Simulation summary

With revPBE+D3, we obtain for barium ytterbium copper oxide (BaYb<sub>2</sub>CuO<sub>5</sub>) (#62) a V/N of 13.4 Å³ per atom. Experimentally, it has a volume of 13.28 Å³/atom (diffraction).